Simulation summary

Calculations on zinc blende SiGe (F-43m, No. 216) (biaxially strained by -0.5% in the (001) plane) with DFT-r2SCAN (remark: without LO-TO splitting) yield a highest Γ-point phonon frequency of 418 cm⁻¹. Experiment gives Si0.5Ge0.5 (diamond-type random alloy, Fd-3m) a highest zone-centre phonon of 490 cm⁻¹ (film, 300 K, Raman scattering).
Calculations on cubic Ag1 In1 Sn1 (F-43m, No. 216) with PET-OMAD-S (machine-learned potential) (remark: without LO-TO splitting) yield a highest Γ-point phonon frequency of 131 cm⁻¹.